First-principles data

| Compound | Symmetry | Case | Method | Remark | Result | observed |
|---|---|---|---|---|---|---|
| U2Ti | P6/mmm | - | PET-MAD-S 1.6 (machine-learned potential) | without LO-TO splitting | highest phonon wavenumber at q = 0 (without LO–TO splitting) 153 cm^-1 | - |
| Sc₆IrCo | I4/mmm, tetragonal | - | PET-OMat-S (machine-learned potential) | without LO-TO splitting | highest phonon wavenumber at q = 0 (without LO–TO splitting) 251 cm^-1 | - |
| Mg₃Cd₂HgSe₆ | P3m1, trigonal | - | BLYP | - | theoretical lowest direct bandgap 0.551 eV | - |
| L10 TiRh | - | -3% axial strain in the [001] direction | DFT (PBEsol) | - | V/N 14.4 A^3/atom | unstrained TiRh (P4/mmm): volume 14.60 Å³/atom (diffraction) |
| In₂B₃NSb₄ | R3m, rhombohedral | - | WC | doubtful: it includes the strain energy of another functional's geometry | E_form 0.43 eV per atom | - |
| FeAlSi₂ | Cmcm, orthorhombic | +4.5% axial strain in the [001] direction | DFT (PBEsol) | - | average DOS within approximately ±0.2 eV of the Fermi level 0.404 states/eV per atom; strain energy per atom 17.82 meV per atom; uniaxial normal stress (compression negative) 9.385 GPa | - |
| Ti₂N₂Se | P3̄m1, trigonal | - | MACE-MPA-0 (machine-learned potential) | - | bulk elastic modulus 137 GPa | - |
| AuCd₂AlTe₄ | I4̄2m, tetragonal | - | AM05 | - | hole eff. mass (directional harmonic avg.) 0.148 m0 | - |
| Cu₂HgSnS₄ | Ama2, orthorhombic | - | r2SCAN meta-GGA | - | theoretical bandgap energy 0.00 eV | Cu2HgSnS4 (I-42m): band gap 0.9 eV (powder, diffuse reflectance) |
| TaMo₃ | Immm, orthorhombic | - | HSE03 | - | average DOS within approximately ±0.2 eV of the Fermi level 0.376 states/eV per atom | - |
| K3SF | Pm-3m | - | HSE06 hybrid DFT | - | theoretical lowest direct bandgap 3.412 eV; median energy of optical excitations 7.141 eV | - |
| Ti₅Ir | Cmmm, orthorhombic | - | MS-B86bl | - | average DOS within approximately ±0.2 eV of the Fermi level 1.547 states/eV per atom | - |
| InPS₂ | R3̄m, rhombohedral | - | AM05 | - | average DOS within approximately ±0.2 eV of the Fermi level 0.238 states/eV per atom; avg. Fermi velocity vF 6.639 10⁵ m/s | - |
| LuSe₂ | Pma2, orthorhombic | - | vdW-DF-cx | doubtful: the gap is so narrow that the bands may be crossed or inverted | theoretical bandgap energy 0.03 eV | - |
| MoZnO2 | R-3m | - | mBEEF | - | theoretical bandgap energy 0.00 eV | - |
| PtZn₂Al | P6₃/mmc, hexagonal | - | LAK | doubtful: it includes the strain energy of another functional's geometry | E_form -0.58 eV per atom | - |